Computed values

When VOCl in Pmmn, orthorhombic (under biaxial strain of -2.4% in the (001) plane, other dimensions fixed) is calculated with r²SCAN+D3(BJ), the DOS within ~0.2 eV of E$_{F}$ is 0.241 states/eV per atom, the spin polarization near the Fermi level is 100 %, the maximum local spin moment is 1.872 Bohr magnetons, the E(ε) − E(0) is 14.17 meV per atom and the mean in-plane stress (negative in compression) is -5.526 GPa. As measured, unstrained VOCl (Pmmn) has an ordered moment of 1.3 μB (for V, 2 K, neutron powder diffraction).
We ran r²SCAN+rVV10 on sodium thallium telluride (NaTlTe$_{2}$) in I$\bar{4}$m2, tetragonal (remark: doubtful) and found that its DOS within ~0.2 eV of E$_{F}$ is 0.334 states/eV per atom and its Fermi velocity averaged over the Fermi surface is 9.859 10⁵ m/s.
We ran GW (G₀W₀@PBE) on potassium tantalum niobium oxide (K$_{2}$TaNbO$_{6}$) in P4mm, tetragonal (biaxially strained by +2% in the (001) plane) and found that its theoretical minimum vertical band gap is 3.096 eV.
We ran DFT (PBEsol) on zirconium tantalum carbide (Zr$_{3}$TaC$_{4}$) in Pm$\bar{3}$m, cubic and found that its atomic volume is 12.2 Å3/atom.
We ran WC on cubic perovskite YAlO3 in Pm-3m and found that its atomic volume is 10.0 Å3/atom. Measurements on YAlO3 (P63/mmc) find a volume of 12.34 Å³/atom (diffraction).
When tetragonal perovskite BaTiO$_{3}$ is calculated with DFT-LDA, the atomic volume is 12.3 Å3/atom. Experimentally, it has a volume of 12.81 Å³/atom (298 K, diffraction).
We ran DFT (PBEsol) on Li4SrSe2I2 in P4/mmm (+3% shear strain between [001] and [100]) and found that its E(ε) − E(0) is 0.576 meV per atom and its shear stress is 0.224 GPa.
When hafnium zirconium oxide (HfZr$_{3}$O$_{8}$) in I$\bar{4}$2m, tetragonal (biaxially strained by -1.2% in the (001) plane) is calculated with DFT (PBE), the theoretical energy band gap is 4.27 eV.
We ran PET-OMAD-S (machine-learned potential) on rubidium lanthanum phosphide (Rb$_{3}$La$_{2}$P$_{3}$) in R$\bar{3}$m, rhombohedral and found that its formation enthalpy is -0.45 eV/atom.
We ran DFT (PBEsol) on hexagonal TaSi$_{2}$ and found that its relative energy E$_{rel}$ (reference: P6222 structure) is 0.00 meV per atom.
When intermetallic Fe$_{5}$Co$_{4}$Pd in P4/mmm, tetragonal is calculated with EAM (force field) (remark: doubtful: it relaxed to a cell whose proportions differ from the given one's by over 8%), the incompressibility is 182 GPa.
When tungsten titanium vanadium selenide (W$_{2}$TiVSe$_{8}$) in Cmm2, orthorhombic is calculated with DFT (PBEsol), the DOS within ~0.4 eV of E$_{F}$ is 0.628 states/eV per atom.
When aluminum gallium nitride (AlGaN$_{2}$) in P3m1, trigonal is calculated with MACE-MPA-0 (machine-learned potential), the atomic volume is 11.2 Å3/atom.
We ran DFT (PBEsol) on GaAlAs2 in P3m1 (+3.6% biaxial strain in the (0001) plane) and found that its directional harmonic mean hole mass ⟨1/m$_{h}$*⟩⁻¹ is 0.120 mₑ.
When Ge$_{3}$Si$_{5}$ in Cm, monoclinic is calculated with DFT (PBEsol), the lattice constant a is 12.93 Å, the unit-cell edge length b is 3.900 Å, the unit cell dimension c is 6.750 Å, the ρ is 3.550 g cm⁻³, the ⟨d$_{NN}$⟩ is 2.367 Å and the lattice angle β of the conventional cell is 100.0 °.
We ran PET-OMat-S (machine-learned potential) on SrIr2 in Fd-3m (-3.6% uniaxial strain along [111]) and found that its E(ε) − E(0) is 10.39 meV per atom and its longitudinal stress in uniaxial tension (+) or compression (−) is -4.871 GPa.
When brookite TiO$_{2}$ in Pbca, orthorhombic (biaxially strained by +1.6% in the (010) plane) is calculated with PBE0, the theoretical minimum vertical band gap is 4.619 eV. Experimentally, unstrained TiO2 (brookite, Pbca) has a band gap of 3.0 eV.
We ran DFT-LDA on ZrGeO4 in Cmmm (+3% uniaxial strain along [100]) and found that its atomic volume is 11.0 Å3/atom. In the lab, unstrained ZrGeO4 (I41/a) shows a volume of 10.41 Å³/atom (diffraction).
When cesium tin iodide (Cs$_{2}$SnI$_{6}$) in Fm$\bar{3}$m, cubic (uniaxial strain ε = -2% along [111]) is calculated with PET-OMat-S (machine-learned potential), the E(ε) − E(0) is 0.691 meV per atom and the longitudinal stress in uniaxial tension (+) or compression (−) is -0.242 GPa.
When HfSnSSe$_{3}$ in P3m1, trigonal is calculated with PET-OMat-S+D3(BJ) (machine-learned potential), the arithmetic mean of the Voigt and Reuss shear moduli is 24.92 GPa, the E$_{VRH}$ is 61.64 GPa, the c$_{11}$ is 121.3 GPa, the c$_{12}$ is 31.90 GPa, the c$_{13}$ is 12.81 GPa and the c$_{33}$ is 43.38 GPa.
We ran Stillinger-Weber (force field) on cadmium sulfide (CdS) in P3m1, trigonal (biaxially strained by -1.5% in the (0001) plane) and found that its E(ε) − E(0) is 4.959 meV per atom and its mean in-plane stress (negative in compression) is -2.179 GPa.
We ran r2SCAN meta-GGA on indium gallium oxide (InGaO$_{3}$) in R3c, rhombohedral and found that its arithmetic mean of the Voigt and Reuss shear moduli is 81.54 GPa, its E$_{VRH}$ is 213.5 GPa, its c$_{11}$ is 347.2 GPa, its c$_{12}$ is 167.3 GPa and its c$_{13}$ is 108.0 GPa.
When mercury zinc telluride (HgZnTe$_{2}$) in R3m, rhombohedral is calculated with PET-OMat-S (machine-learned potential) (remark: without LO-TO splitting), the top zone-centre optical mode is 160 cm^-1.
When Mg2NiCd2Zn in F222 is calculated with PET-OMat-S (machine-learned potential), the arithmetic mean of the Voigt and Reuss shear moduli is 20.91 GPa, the E$_{VRH}$ is 56.38 GPa, the Poisson's ratio from the Hill-averaged bulk and shear moduli is 0.348, the polycrystalline longitudinal sound velocity is 3.873 km/s, the shear sound speed (polycrystalline) is 1.869 km/s and the Debye temperature derived from elastic moduli is 237.0 K.